Computed values

formula & symmetry & system & method & optical dielectric constant & expt. \\
\hline
LiIO$_3$ & #173 & structure relaxed at the r²SCAN level & r²SCAN with independent particles and HSE06's gap & 3.69 & electronic permittivity 3.61 (in the basal plane, measured optical dielectric tensor) \\